Compound, Space group, System, Theory, Remark, Result, measured
Al4NP2Bi, No. 115, -, PET-MAD-S 1.6 (machine-learned potential), without LO-TO splitting, top optical phonon 521 cm⁻¹, -
molybdenum(III) oxide (Mo2O3), No. 167, +0.5% uniaxial strain along [11-20], r²SCAN, -, volume 10.5 Å³ per atom, -
Zr3TeSe5, No. 157, on the lattice of Ti3TeSe5, r2SCAN+D3(BJ), -, lowest optical phonon at the zone centre (negative if imaginary) 85.00 cm⁻¹, -
PbHg4S3Se2, C2/m, -, PET-MAD-S 1.6 (machine-learned potential), -, lowest optical phonon at the zone centre (negative if imaginary) -140.6 cm⁻¹, -
Cr3Co4Ge2, No. 164, -, PET-OMat-S (machine-learned potential), -, bulk modulus 173 GPa, -
Ge4SnC3, No. 156, -, MACE-MPA-0 (machine-learned potential), -, lowest optical phonon at the zone centre (negative if imaginary) 45.81 cm⁻¹, -
KCoTe2, No. 160, on the lattice of KCoSe2, r²SCAN, -, lowest optical phonon at the zone centre (negative if imaginary) 141.0 cm⁻¹, -
ZrPdIn, No. 63, -, HISS, -, computed band gap 0.00 eV, -
CmPd2, No. 227, -, r²SCAN, not the ground state, bulk modulus 128 GPa, -
Mo3Al, Immm, -, r²SCAN, -, electron-phonon coupling constant λ 0.636; electrons' mean free path at 300 K 3.874 nm, -
Au2ZnSnTe4, No. 82, -, LDA, -, energy of formation -0.11 eV per atom, -
B2 VRu, Pm-3m, -, r²SCAN, -, lattice constant a 2.986 Å; density 9.478 g/cm³; mean distance to the nearest neighbour 2.586 Å; mean distance from V to its 8 nearest neighbours 2.586 Å, a = 2.99 Å (diffraction)
Cd2HgS2Te, No. 44, "+3% biaxial strain in the (010) plane, other dimensions held", HSE, -, lowest optical phonon at the zone centre (negative if imaginary) 34.94 cm⁻¹, -
dizirconium carbide (Zr2C), No. 164, on the lattice of Nb2C, revTPSS, -, density of states within about 0.2 eV of the Fermi level 0.700 states/eV per atom; mean Fermi velocity 3.299 10⁵ m/s, -
Sr2BeSb2, Cmc21, -, HSE12s, -, density of states within about 0.2 eV of the Fermi level 0.038 states/eV per atom, -
Ag2PbCl4, C2/m, -, r²SCAN, -, hole mass (harmonic mean over directions) 1.477 m_e, -
WNbMoAl, No. 99, -, r²SCAN, doubtful, mean Fermi velocity 3.043 10⁵ m/s, -
HfTiCu, I4mm, +1.5% uniaxial strain along [100], r²SCAN, -, "density of states within about 0.2 eV of the Fermi level 0.524 states/eV per atom; mean Fermi velocity 3.393 10⁵ m/s; energy relative to the unstrained cell 1.597 meV/atom; uniaxial stress, positive in tension 1.997 GPa", -
BeCd2STe2, No. 186, -, HSE, -, computed smallest direct gap 1.186 eV, -
Li3LaAs2, No. 164, -, LC-ωPBE, -, computed band gap 4.87 eV, -
Sc2WB6, No. 191, -, GGA-PBEsol, -, energy of formation -0.84 eV per atom, -
ScTl2InCl6, No. 146, -, LDA, -, hole mass (harmonic mean over directions) 0.892 m_e, -
CsAgF2, No. 166, -, GGA-PBEsol, -, static permittivity 4.3, -
Ti4FeS4, I4/m, -, r²SCAN, -, density of states within about 0.4 eV of the Fermi level 0.493 states/eV per atom; spin polarisation near the Fermi level 2.26 %; highest zone-centre vibration of the computed cell 369.0 cm⁻¹; largest spin moment on one atom 2.362 μB; energy of mixing from Ti5S4 and Fe5S4 in the I4/m structure -140.3 meV/atom, -